- MoSeTe in Cm: PBE+D3(BJ) formation energy -0.47 eV per atom
- cubic BAs in F-43m: HSE03 calculated band gap 1.71 eV; vs measured: band gap 1.82 eV (zincblende)
- ordered MgSe0.75S0.25 in Pm-3m, no. 221: DFT-PBE highest zone-centre vibration of the computed cell 226.7 cm⁻¹, energy of mixing from MgS and MgSe in the Fm-3m structure 15.88 meV/atom
- Ag2Tl2AsCl in Pmn21, (100) surface, 4.6 Å film: DFT-PBEsol (remark: doubtful: it includes the strain energy of another functional's geometry) surface energy 0.28 J/m²
- Cd3S2Se in Imm2, (010) surface, 12.6 Å film: DFT-PBEsol surface energy 0.43 J/m²
- W3Mo2 in Fmmm: EAM (force field) volume 15.8 Å³ per atom
- Ge1 Mg2 O6 Ti1 in R3, no. 146, bismuth substitutional on magnesium (site 1 of 2), 1 out of 8: DFT-PBE substitution energy 5.84 eV
- Cl1 La5 Pb3 in P6_3/mcm, no. 193, silicon substitutional on lead, 1 out of 12: DFT-PBEsol substitution energy 0.22 eV
- Al1 Ga1 P1 Sb1 in R3m, no. 160: DFT-PBEsol calculated band gap 0.31 eV
- Ba1 Pt2 Sb6 Sr1 in Amm2, no. 38, (110) face, 8.0-Å-thick slab: DFT-r2SCAN calculated band gap 0.00 eV
- NiP2O6 in P-31m, neutral H interstitial, 27-atom cell, from the pure elements: DFT-PBEsol (remark: not the ground state) formation energy 0.70 eV
- ordered Sc0.8In0.2N in I4/m, no. 87, manganese substitutional on scandium, 1 out of 12: PET-OMat-S (machine-learned potential) substitution energy 4.03 eV
- layered LiTiO2 in R-3m, no. 166, (11-20) face, 7.2-Å-thick slab: DFT-PBEsol density of states within about 0.2 eV of the Fermi level 0.259 states/eV per atom
- Te1 Zn1 in P6_3mc, no. 186, neutral vacancy on the zinc sublattice (site 1 of 3), 36-site supercell: DFT-PBEsol mean outward shift of the defect site's first shell of neighbours -0.201 Å, largest shift of a host atom 0.223 Å
- C49 TiSi2 in Cmcm, Sb substituting for Si (12-fold site), 25% Sb: DFT-r2SCAN lattice constant a 3.626 Å, lattice constant b 15.05 Å, lattice constant c 3.607 Å, mean distance from the doped site to its 12 nearest neighbours 3.098 Å, change in volume per atom 15.62 %
- Al2 O8 Ta1 V1 in I-4, no. 82: DFT-PBEsol volume 9.4 Å³ per atom
- C5 Hf3 N3 Nb5 in Amm2, no. 38: DFT-PBE volume 11.5 Å³ per atom
- In2Sb6Se6TeS5, sheet: LAK (remark: doubtful: it includes the strain energy of another functional's geometry) energy of mixing from InSb3Se3Te3 and InSb3Se3S3 as such sheets 14.11 meV/atom
- Li2Pt3B in P4332: PET-OMAD-S (machine-learned potential) volume 12.8 Å³ per atom; vs measured: volume 12.84 Å³/atom (diffraction)
- In3 Ni1 Pd1 in P3m1, no. 156, (11-20) face, 6.7-Å-thick slab: DFT-PBEsol surface energy 1.05 J/m²
- ordered Li3Sb0.5As0.5 in R-3m, no. 166, neutral vacancy on the lithium sublattice (next to 1 As, 4 Li and 3 Sb), 32-site supercell: DFT-r2SCAN (remark: doubtful) net spin moment of the cell 0.000 μB, largest spin moment on one atom 0.000 μB
- AuIn4 in Ccce, (110) surface, 11.1 Å film: WC work function 4.10 eV
- In2AsP in P3m1: MACE-MPA-0 (machine-learned potential) volume 28.1 Å³ per atom
- chalcopyrite AgGaTe2: PET-OMat-S (machine-learned potential) volume 31.7 Å³ per atom; vs measured: volume 29.51 Å³/atom (diffraction)
- B4 Co1 in Pnnm, no. 58: SevenNet-0 (machine-learned potential) bulk modulus 209 GPa
- antifluorite Na2Se: HSE06@PBE calculated band gap 2.85 eV
- sulvanite-type Cu3TaS4 in P-43m, no. 215, magnesium substitutional on copper, 1 out of 12: DFT-PBEsol lattice constant a 5.461 Å, mean distance from the doped site to its 4 nearest neighbours 2.461 Å, change in volume per atom 2.582 %
- ordered Hf0.5Zr0.5N in P-6m2, no. 187, neutral vacancy on the nitrogen sublattice, 36-site supercell: DFT-PBEsol density of states within about 0.4 eV of the Fermi level 0.278 states/eV per atom
- C3 Ta2 V1 in P-3m1, no. 164, (10-10) face, 5.4-Å-thick slab: DFT-PBE work function 4.21 eV
- Cl3 Nb1 O1 in P-42_1m, no. 113, nitrogen substitutional on oxygen, N doping level: 12.5%: r²SCAN+D3(BJ) lattice constant a 10.87 Å, lattice constant c 3.874 Å, mean distance from the doped site to its nearest neighbour 1.914 Å, change in volume per atom -0.045 %
- F1 Sb1 Se2 Sr1 in P4/nmm, no. 129, free-standing 2D crystal, 1-layer-thick film: r²SCAN+D3(BJ) electron affinity 4.77 eV
- hexagonal MoP, (11-20) face, 9.6-Å-thick slab: DFT-PBE (remark: doubtful: it includes the strain energy of another functional's geometry) surface energy 2.46 J/m²